Calculated properties

[PBE] Al5In [C2/m], +4.5% uniaxial strain along [001]: V/N = 18.4 Å³ per atom
[PBE] CuCaF4 [I4/mcm], on the lattice of CaFeF4: average electron effective mass = 3.19 m_e
[PBEsol] NiPdSi2 [Pmc2_1], -0.8% uniaxial strain along [100]: V/N = 13.2 Å³ per atom
[PBE] Al2Ni4NbTi [P4/mmm], on the lattice of TiNbRu4Al2: electronic DOS in a window of about ±0.2 eV centered on the Fermi energy = 0.906 states/eV per atom
[LDA] MoTaS2Te2 [P-6m2]: electronic DOS in a window of about ±0.2 eV centered on the Fermi energy = 0.584 states/eV per atom
[HSE06] YLaO3 [P3m1]: computed band gap = 5.63 eV
[r2SCAN] Ni3FeMg2O8 [R-3m]: highest spin magnetic moment among all atomic sites = 3.940 Bohr magnetons
[PBEsol] WSiC2 [I-42d], -1% biaxial strain in the (001) plane: a = 4.577 Å, c-axis length = 8.778 Å, calculated density = 8.522 g/cm³, mean nearest-neighbour distance = 1.921 Å, shortest center-to-vertex distance in the Si coordination polyhedron = 1.885 Å, first-shell Si bond distance (max.) = 1.885 Å
[MACE-MPA-0+D3(BJ) (machine-learned potential)] GeBr4 [P2_1/c], at 1 GPa: V/N = 32.4 Å³ per atom [experiment: GeBr4 (P21/c) at ambient pressure: volume = 34.68 Å³/atom (93 K, diffraction)]
[LDA] CaSrSn2O6 [P4/mmm]: average electron effective mass = 0.21 m_e
[PBE] Cu2NiCo [Imm2], +3% uniaxial strain along [001], other dimensions held: magnetic moment per atom = 0.50 μB per atom
[MACE-MPA-0 (machine-learned potential)] ordered Zr0.75Hf0.25O2 [P-4m2], +2.25% biaxial strain in the (001) plane: V/N = 12.1 Å³ per atom
[PBEsol] Ir2Co3Si10 [R-3m], -0.8% biaxial strain in the (010) plane: V/N = 13.4 Å³ per atom
[HSE06@PBE] willemite-II Si3N4: computed band gap = 5.53 eV [experiment: Si3N4 (amorphous): band gap = 4.8 eV (photoelectron spectroscopy)]
[PBEsol] Hg2NI [R3m], at 2 GPa: electronic DOS in a window of about ±0.2 eV centered on the Fermi energy = 0.088 states/eV per atom
[SevenNet-0 (machine-learned potential)] LiBeAs [P4/nmm], +2.25% biaxial strain in the (110) plane (remark: without LO-TO splitting): ω_max(Γ) = 483 1/cm
[LDA] ZrCaC4 [P-1], P-1 order with 50% unlike pairs (remark: doubtful: it includes the strain energy of another functional's geometry): energy relative to the C2/m ordering = 0.040 meV atom⁻¹
[LDA] Heusler Ni2MnSi: electronic DOS in a window of about ±0.2 eV centered on the Fermi energy = 0.701 states/eV per atom, average Fermi velocity = 3.722 10⁵ m/s, spin polarisation near the Fermi level = -30.44 %, highest spin magnetic moment among all atomic sites = 2.914 Bohr magnetons
[PET-MAD-S 1.6 (machine-learned potential)] Pd2CaBaSi2 [Pmm2]: arithmetic mean of the Voigt and Reuss shear moduli = 22.43 GPa, Young's modulus (Voigt–Reuss–Hill average) = 60.98 GPa
[PET-OMat-S (machine-learned potential)] chalcopyrite AgInSe2 [I-42d], +1% biaxial strain in the (001) plane (remark: without LO-TO splitting): ω_max(Γ) = 191 1/cm [experiment: unstrained AgInSe2 (I-42d): highest zone-centre phonon = 219 cm⁻¹ (single crystal, polarised far-infrared reflectivity at room temperature)]
[optB88-vdW] FeMnSe2 [P-3m1], -2.4% uniaxial strain along [0001], other dimensions held: average Fermi velocity = 2.914 10⁵ m/s, highest spin magnetic moment among all atomic sites = 3.697 Bohr magnetons
[PBE] ScLuY2O6 [P3m1], P3m1 order with 20% unlike pairs: V/N = 12.9 Å³ per atom
[PBEsol] ordered Li3Cd0.5Zn0.5 [R-3m], -2.4% biaxial strain in the (0001) plane: (0001) out-of-plane strain = 1.520 %
[r2SCAN] SnSSe, 2D slab: computed direct gap E_g,dir = 0.958 eV